How well do first-principles methods describe Eu2Ta2O7 (Cmcm)?

Volume
- calculated, r2SCAN: 13.82 Å³/atom
- calculated, PBE+U: 14.41 Å³/atom
- expt.: 13.88 Å³/atom (diffraction)